Computed values

Formula; Space group; System; lab value; Method; Remark; Result
orthorhombic ZnAl₂GeN₄; Pmn2₁, no. 31; -; -; G₀W₀@r2SCAN, with spin-orbit coupling where it matters, at 300 K; -; density-of-states mass of the electrons by G0W0 0.26 mₑ
monoclinic Ga₃SiCN₃; Pm, no. 6; -; -; r2SCAN; without LO-TO splitting; highest zone-center phonon frequency 796 cm-1
tetragonal MgBeTe₂; I4̄2d, no. 122; -; -; PBEsol, with HSE06's band energies; -; "weighted hole mobility, the mobility times the density-of-states mass to the power 3/2 58 cm²/(V s); hole mobility in the basal plane, where the crystal is tetragonal, trigonal or hexagonal 100 cm²/(V s)"
monoclinic Sr₅MoN₅; C2/m, no. 12; -; -; r2SCAN+rVV10; -; bulk modulus 47 GPa
hexagonal Sr₅Nb₃O₁₃; P6₃/m, no. 176; -; -; r2SCAN, with HSE06's ε∞; -; highest vibration at Γ, with the longitudinal shift 855 cm⁻¹
hexagonal Fe₃Al₂Ge; P6₃/mmc, no. 194; -; -; r2SCAN; -; net magnetic moment 0.0 μB/atom
trigonal ordered Ge₀.₂₅Si₀.₇₅O₂ (011̄1) surface; P3₂21, no. 154; -; -; r2SCAN; -; surface energy 1.6 J/m2
Cs2Pt3Se4; Fmmm; -; -; HSE06; -; calculated band gap 2.2 eV
orthorhombic Mg₂ZnTe₃; Cmc2₁, no. 36; -; -; HSE06; -; calculated band gap 3.0 eV
monoclinic BaP₂; P2₁/c, no. 14; -; -; r2SCAN; -; bulk modulus 38 GPa
TlNbB2O6; Pna21; -; -; Boltzmann equation in the hybrid HSE06; -; mean width of the phonons, as a share of their frequency, in HSE06 at 300 K 9.4 %
orthorhombic CrOF; Pmmn, no. 59; -; -; r2SCAN+rVV10; -; formation energy -2.7 eV/atom
cubic Nd₃BiO₆; Ia3̄, no. 206; -; -; HSE06; -; highest vibration at Γ, without the longitudinal shift, in HSE06 537 cm⁻¹
MnP-type NiSi; -; -; bulk modulus 165 GPa (powder, 300 K, synchrotron X-ray diffraction in a diamond anvil cell); PBEsol; -; bulk modulus 185 GPa
tetragonal ordered Mg₀.₅Cd₀.₂₅Zn₀.₂₅Se; I4̄2m, no. 121; -; -; HSE06; -; "calculated least direct gap 2.65 eV; density 4.31 g/cm³; energy above competing phases 9 meV/atom"
tetragonal Zr₄Cu₃ (107) surface; I4/mmm, no. 139; -; -; r2SCAN; -; surface energy 1.7 J/m2
Mg2Ge3O8; P63mc; temperature: 300; -; Boltzmann equation in r2SCAN; -; "mean lattice thermal conductivity in r2SCAN at 300 K 13.44 W/(m K); lattice thermal conductivity in its worst direction at 300 K by the Boltzmann equation in r2SCAN 9.37 W/(m K); ratio of the best direction's lattice thermal conductivity to the worst's at 300 K by the Boltzmann equation in r2SCAN 1.65; mean width of the phonons, as a share of their frequency, at 300 K by the Boltzmann equation in r2SCAN 1.32 %; share of the lattice thermal conductivity that is tunnelling between modes at 300 K by the Boltzmann equation in r2SCAN 4.15 %"
monoclinic Cu₃SiO₅; C2/m, no. 12; -; -; r2SCAN+U; -; net magnetic moment 0.0 μB/atom
tetragonal SmMn₄Al₈; I4/mmm, no. 139; -; -; r2SCAN; 4f moments left out; "largest atomic moment 2.81 μB; magnetisation 0.00 T; size of the spin polarisation at Fermi level 0.00 %; lead of parallel spins over the best other order -14 meV per magnetic atom"
tetragonal Hf₃Te₂; I4/mmm, no. 139; -; -; r2SCAN; -; resistivity at 300 K of a square wire 8 nm wide in r2SCAN 60.5 μΩ cm
trigonal Sr₉Sn₃N₂; P3̄m1, no. 164; -; -; HSE06; -; volume 31 Å³/atom
orthorhombic Y₂Ni₃; Cmce, no. 64; -; -; r2SCAN; -; "shear modulus 27 GPa; Young's modulus 76 GPa"
monoclinic Ag₂SiS₃; P2₁/c, no. 14; -; -; PBEsol; -; "share of the positive part of the expansion at 300 K that modes with a negative Grüneisen parameter cancel, by PBEsol 0.00 %; lowest thermal expansion in any direction at 300 K by PBEsol -9.6 10⁻⁶/K; highest thermal expansion in any direction at 300 K by PBEsol 40.8 10⁻⁶/K"
hexagonal PaPt₂Al (112̄0) surface; P6₃/mmc, no. 194; -; -; r2SCAN; -; work function 4.0 eV